Simulation summary

Crystal & Space group & System & experiment & Functional & Remark & Result \\
\hline
In2BiF & P4/nmm & -2.4% biaxial strain in the (001) plane & - & PBE+D3(BJ) & - & volume 24.5 Å³/atom \\
orthorhombic MgGeN₂ & Pna2₁, #33 & - & MgGeN2 (Pna21): band gap 4.28 eV (film, optical transmittance) & DFT (LDA) & - & theoretical smallest direct gap 2.850 eV \\
CsCl-type TlCl & - & - & bulk modulus 24.04 GPa (CsCl type, single crystal, 300 K, adiabatic, ultrasonic pulse) & DFT (LDA) & - & bulk modulus 37 GPa \\
zeta′-Au₅Sn & - & - & volume 17.88 Å³/atom (diffraction) & DFT-PBEsol & - & volume 17.9 Å³/atom \\
Mo₆PtAl & P4̄m2, #115 & - & - & EAM (force field) & without LO-TO splitting & highest zone-center phonon 333 cm-1 \\
Sn3Ge3N8 & Pm & - & - & HSE06@PBE & - & theoretical smallest direct gap 1.927 eV \\
Hf₂VS₃Te₃ & Cm, #8 & - & - & rev-vdW-DF2 & doubtful & density of states within about 0.2 eV of the Fermi level 0.681 states/eV per atom \\
Ta2W2CN & P2/m & - & - & DFT-PBEsol & - & volume 12.8 Å³/atom \\